DFT results

formula & symmetry & case & method & remark & result & measured \\
\hline
RbMgRhH6 & F-43m & - & r²SCAN+SOC & - & average electron effective mass 0.62 m_e & - \\
orthorhombic Al4 B1 Sb5 & Imm2, no. 44 & - & PET-OMAD-S (machine-learned potential) & without LO-TO splitting & highest optical phonon frequency at Γ 521 cm-1 & - \\
cubic Ir3 V1 & Pm$\bar{3}$m, no. 221 & - & optB88-vdW & - & formation energy per atom -0.49 eV/atom & - \\
tetragonal Ga1 In4 Sc6 Sn1 & I4/mmm, no. 139 & - & DFT (LDA) & doubtful: it includes the strain energy of another functional's geometry & formation energy per atom -0.55 eV/atom & - \\
rhombohedral ordered In$_{0.25}$Ga$_{0.75}$As$_{0.25}$Sb$_{0.75}$ & R3m, no. 160 & -4.5% biaxial strain in the (0001) plane, other dimensions held & hybrid DFT (HSE06) & - & calculated E$_{gap}$ 0.00 eV & - \\
CaAg3Zn2 & Cmmm & - & DFT-PBEsol & - & atomic volume 18.6 Å^3/atom & - \\
Mg2AgInS4 & I-42m & - & DFT (r2SCAN) & - & average electron effective mass 0.24 m_e & - \\
tetragonal ordered Hg$_{0.8}$Zn$_{0.2}$S & I$\bar{4}$m2, no. 119 & +1% uniaxial strain along [100], other dimensions held & Hartree-Fock & - & strain energy 0.787 meV atom⁻¹; tension-positive uniaxial stress 0.954 GPa & - \\
kesterite CZTS & - & - & SevenNet-l3i5 (machine-learned potential) & - & lowest ω$_{opt}$(Γ) (< 0 if imaginary) 69.27 cm-1 & - \\
Ba2Zn2OSe2F2 & I4/mmm & - & DFT (r2SCAN) & - & a-axis length 4.201 Å; unit-cell edge length c 19.66 Å; volumetric mass density 5.910 g cm⁻³; avg. NN distance r$_{NN}$ 2.479 Å & - \\
HfZrVN2 & R3m & on the lattice of HfZrNbN2 & DFT (LDA) & - & near-Fermi-level density of states (DOS, window half-width ≈ 0.2 eV) 0.509 states/eV per atom & - \\
cubic Bi1 Nb6 Sb1 & Pm$\bar{3}$, no. 200 & - & DFT (r2SCAN) & - & atomic volume 18.8 Å^3/atom & - \\
orthorhombic As1 Mo1 Sb1 & Cmc2$_{1}$, no. 36 & - & r²SCAN+rVV10 & - & formation energy per atom -0.04 eV/atom & - \\
Nb2WMo & P4mm & - & hybrid DFT (HSE06) & - & calculated E$_{gap}$ 0.00 eV & - \\
tetragonal As2 Ga3 P1 & I$\bar{4}$m2, no. 119 & -1.2% biaxial strain in the (001) plane & DFT (r2SCAN) & without LO-TO splitting & highest optical phonon frequency at Γ 362 cm-1 & - \\
orthorhombic Ag3 Au3 Ca2 Ga4 & Imm2, no. 44 & - & rVV10 & - & near-Fermi-level density of states (DOS, window half-width ≈ 0.4 eV) 0.352 states/eV per atom & - \\
triclinic Ge3 Hf1 O12 Sr4 & P$\bar{1}$, no. 2 & - & hybrid DFT (HSE06) & - & calculated E$_{gap}$ 4.03 eV & - \\
Te & P41 & - & BEEF-vdW & without LO-TO splitting & highest optical phonon frequency at Γ 159 cm-1 & Te (trigonal, P3121): highest zone-centre phonon 140 cm⁻¹ (300 K, Raman scattering) \\
trigonal ordered Ga$_{0.5}$Al$_{0.5}$As$_{0.25}$Sb$_{0.75}$ & P3m1, no. 156 & - & r²SCAN+SOC & - & formation energy per atom -0.26 eV/atom & - \\
rhombohedral Ag1 Ga1 Zn2 & R3m, no. 160 & +2.25% shear strain between [1-100] and [11-20] & HISS & - & calculated E$_{gap}$ 0.00 eV & - \\
tetragonal Al2 Cu1 Mo1 & P4/mmm, no. 123 & - & DFT-PBEsol & - & near-Fermi-level density of states (DOS, window half-width ≈ 0.2 eV) 0.550 states/eV per atom; Voigt–Reuss–Hill shear modulus 54.98 GPa; modulus of elasticity (Hill average) 147.8 GPa; second-order elastic constant C$_{11}$ 247.8 GPa; second-order elastic constant C$_{12}$ 113.3 GPa; second-order elastic constant C$_{13}$ 128.4 GPa & - \\
triclinic Br3 Cl1 I8 & P1, no. 1 & - & HSE06+D3(BJ) & - & formation energy per atom -0.43 eV/atom & - \\
trigonal Mg2 Se5 Te1 Zn4 & P3m1, no. 156 & - & DFT-PBEsol & - & θ$_{D}$ from elastic constants 239.4 K & - \\
scheelite-type calcium molybdate & I4$_{1}$/a, no. 88 & +3% biaxial strain in the (110) plane & MACE-MPA-0 (machine-learned potential) & - & atomic volume 14.3 Å^3/atom & unstrained CaMoO4 (I41/a): volume 12.98 Å³/atom (diffraction) \\
MgCd2S2Te & P3m1 & +3% biaxial strain in the (0001) plane & DFT-PBEsol & without LO-TO splitting & highest optical phonon frequency at Γ 288 cm-1 & - \\
rhombohedral In1 Pd5 & R32, no. 155 & - & PET-MAD-S 1.6 (machine-learned potential) & - & atomic volume 15.7 Å^3/atom & - \\
BaCa2FeO5 & Immm & - & DFT-PBEsol & doubtful & incompressibility 128 GPa & - \\
orthorhombic Cu1 In1 S1 Te1 & I2$_{1}$2$_{1}$2$_{1}$, no. 24 & - & evGW0@r²SCAN & - & calculated smallest direct gap 0.417 eV & - \\
orthorhombic ordered TiTa$_{0.5}$Nb$_{0.5}$C$_{2}$ & Pmm2, no. 25 & - & hybrid DFT (HSE06) & - & atomic volume 10.5 Å^3/atom & - \\
AuZn4 & Immm & on the lattice of AuAg4 & DFT (r2SCAN) & - & avg. NN distance r$_{NN}$ 2.872 Å; average nearest-neighbor distance at the 12-coordinate Zn site 2.903 Å & - \\
rhombohedral Ba1 Pb1 Te2 & R3m, no. 160 & - & DFT (r2SCAN) & - & atomic volume 39.4 Å^3/atom & - \\
Hg2ZnSe3 & P3m1 & - & DFT-PBEsol & - & atomic volume 26.6 Å^3/atom & - \\